formula	space group	system	experiment	theory	result
Cu₂AgP₂	P1	-	-	r2SCAN+rVV10	density 6.43 g/cm³; energy above competing phases 69 meV/atom; cohesive energy 3.75 eV/atom; states at Fermi level 0.22 per eV per atom
tetragonal zircon BiVO₄	-	-	-	G₀W₀@r2SCAN (with r2SCAN's spin-orbit coupling added)	calculated least direct gap by G0W0 with spin-orbit coupling 3.95 eV; calculated excess of the least direct gap over the band gap by G0W0 with spin-orbit coupling 0.00 eV
sarcopside-type Ni₃(PO₄)₂	-	-	band gap = 4.74 eV (powder, diffuse reflectance)	r2SCAN+U	calculated least direct gap 4.05 eV
V₈MoGe	P2/m	(301) facet	-	r2SCAN	surface energy 2.5 J/m²